DFT results

vdW-DF-cx gives Mn substituting for Mg (6-fold site) in Mg2SiO4 (Cmc21) (1 in 12) a calculated maximum gap around the Fermi energy of 1.724 eV and a calculated energy separation between the highest filled and lowest empty states of 1.724 eV. Experiment gives undoped Mg2SiO4 (forsterite, Pnma) a band gap of 8.4 eV (single crystal). DD-RSH-CAM predicts that neutral P on the Al site (PAl) (site 3 of 6) in Al₃P₂As (Pm) (48 atoms/cell) has a calculated maximum gap around the Fermi energy of 0.875 eV and a calculated energy separation between the highest filled and lowest empty states of 0.866 eV. HSE06 hybrid DFT gives an In atom occupying a Ga lattice site (InGa) (site 2 of 2) in Al₄Ga₃BN₈ (Cm) (site fraction 1/12) a calculated maximum gap around the Fermi energy of 4.150 eV and a calculated energy separation between the highest filled and lowest empty states of 4.150 eV. r2SCAN+rVV10 gives ordered Cd₀.₆₂₅Zn₀.₃₇₅S₀.₃₇₅Se₀.₆₂₅ (P3m1) a calculated maximum gap around the Fermi energy of 0.997 eV and a calculated energy separation between the highest filled and lowest empty states of 0.997 eV. HSE06 hybrid DFT predicts that Zn₂CdTe₃ (Cmc2₁) has a calculated maximum gap around the Fermi energy of 1.977 eV and a calculated energy separation between the highest filled and lowest empty states of 1.977 eV. HSE06 hybrid DFT predicts that InSc₄Y₂N₇ (R3̄m) has a calculated maximum gap around the Fermi energy of 1.292 eV and a calculated energy separation between the highest filled and lowest empty states of 1.292 eV. r2SCAN meta-GGA predicts that an Al atom occupying a Hg lattice site (AlHg) (site 2 of 2) in CdHgMgTe₃ (P3m1) (site fraction 1/6) (remark: doubtful: the moment doesn't fit the electron count, so bands are partly filled on this k-mesh) has a calculated maximum gap around the Fermi energy of 0.499 eV and a calculated energy separation between the highest filled and lowest empty states of 0.000 eV. HSE06 hybrid DFT predicts that a Zr atom occupying a Zn lattice site (ZrZn) in LiNbO3-type zinc metatitanate (R3c) (site fraction 1/8) has a calculated maximum gap around the Fermi energy of 3.446 eV, a calculated energy separation between the highest filled and lowest empty states of 0.000 eV, a net μ_spin per cell of 2 μB and a largest local magnetic moment (spin contribution) of 0.447 μB. Experimentally, undoped ZnTiO3 (R-3) has a band gap of 3.1 eV. r2SCAN meta-GGA predicts that a N atom occupying a P lattice site (NP) (site 1 of 8) in ordered Ga₁.₅Al₁.₅BP₄ (R3m) (site fraction 1/24) has a calculated maximum gap around the Fermi energy of 0.981 eV and a calculated energy separation between the highest filled and lowest empty states of 0.981 eV. DSH gives a neutral missing O atom (VO) (5-fold site) in TiLa₂MgO₆ (C2/m) (30 atoms/cell) a calculated maximum gap around the Fermi energy of 3.631 eV and a calculated energy separation between the highest filled and lowest empty states of 2.227 eV. HSE06 hybrid DFT predicts that SnSi7C8 (Fmm2) has a calculated maximum gap around the Fermi energy of 2.161 eV and a calculated energy separation between the highest filled and lowest empty states of 2.161 eV. DD-PBE0 predicts that a S atom occupying an O lattice site (SO) (1-fold site) in TiBi₂O₅ (Cmc2₁) (site fraction 1/20) has a calculated maximum gap around the Fermi energy of 3.982 eV and a calculated energy separation between the highest filled and lowest empty states of 3.982 eV. HSE06 hybrid DFT gives a neutral Mg vacancy in MgIn2SnO6 (R3) (40-atom cell) a calculated maximum gap around the Fermi energy of 2.142 eV, a calculated energy separation between the highest filled and lowest empty states of 0.189 eV, a net μ_spin per cell of 2 μB and a largest local magnetic moment (spin contribution) of 0.362 μB. GW (G0W0@PBE) gives neutral P on the Al site (PAl) (site 5 of 6) in Al₆GaPAs₆ (R3m) (42 atoms/cell) a calculated maximum gap around the Fermi energy of 0.766 eV and a calculated energy separation between the highest filled and lowest empty states of 0.449 eV. r2SCAN+D3(BJ)-ATM gives a Cl atom occupying a Br lattice site (ClBr) in InSb₂O₄Br (P4/mmm) (site fraction 1/4) a calculated maximum gap around the Fermi energy of 1.337 eV and a calculated energy separation between the highest filled and lowest empty states of 1.337 eV. HSE06 hybrid DFT gives Hg₃PI₃ (Pm) a calculated maximum gap around the Fermi energy of 1.629 eV and a calculated energy separation between the highest filled and lowest empty states of 1.629 eV. HSEsol predicts that stannic oxide (Pnma) has a calculated maximum gap around the Fermi energy of 3.125 eV and a calculated energy separation between the highest filled and lowest empty states of 3.125 eV. Experiment gives SnO2 (phase not stated) a band gap of 3.5 eV (before swift heavy ion irradiation). HSE06 hybrid DFT gives neutral P on the Ga site (PGa) (site 1 of 2) in famatinite-type In₀.₂₅Ga₀.₇₅P (32 atoms/cell) a calculated maximum gap around the Fermi energy of 0.699 eV, a calculated energy separation between the highest filled and lowest empty states of 0.000 eV, a net μ_spin per cell of 0.000 μB and a largest local magnetic moment (spin contribution) of 0.000 μB. TASK gives an O atom occupying a F lattice site (OF) in barium hexafluoroplumbate (R3̄m) (dopant: O, 8.33%) (remark: doubtful) a calculated maximum gap around the Fermi energy of 5.062 eV. DFT (PBEsol) predicts that a Sb atom occupying a P lattice site (SbP) (next to 2 Al and 2 B) in AlB₂P₂As (C2) (site fraction 1/12) has a calculated maximum gap around the Fermi energy of 0.405 eV and a calculated energy separation between the highest filled and lowest empty states of 0.405 eV. TASK predicts that a neutral missing Ga atom (VGa) (site 6 of 8) in ordered GaP₀.₃₇₅As₀.₆₂₅ (Cm) (32 atoms/cell) has a calculated maximum gap around the Fermi energy of 1.618 eV and a calculated energy separation between the highest filled and lowest empty states of 0.000 eV. r2SCAN0 predicts that a Cd atom occupying a Sn lattice site (CdSn) in ilmenite-type zinc metastannate (R3̄) (site fraction 1/8) has a calculated maximum gap around the Fermi energy of 2.163 eV, a calculated energy separation between the highest filled and lowest empty states of 2.028 eV, a net μ_spin per cell of 2 μB and a largest local magnetic moment (spin contribution) of 0.339 μB. Experimentally, undoped ZnSnO3 (R-3) has an optical gap of 3.7 eV (at an unstated temperature, by optical absorption). DD-RSH-CAM gives a neutral Ga vacancy (site 1 of 3) in Ga3Al3P4As2 (P3m1) (48-atom cell) (remark: doubtful: the moment doesn't fit the electron count, so bands are partly filled on this k-mesh) a calculated maximum gap around the Fermi energy of 1.016 eV, a calculated energy separation between the highest filled and lowest empty states of 0.000 eV, a net μ_spin per cell of 1.5 μB and a largest local magnetic moment (spin contribution) of 0.314 μB. HSE12 predicts that a neutral missing O atom (VO) (site 3 of 6) in GaZn₃ScO₆ (R3m) (33 atoms/cell) has a calculated maximum gap around the Fermi energy of 2.087 eV and a calculated energy separation between the highest filled and lowest empty states of 2.087 eV.